PrRu4As12 (Im-3): calculated and measured properties

### Lattice constant a
| source | value | notes |
|---|---|---|
| PBEsol | 8.48 Å | calculated |
| expt. | 8.496 Å | X-ray diffraction |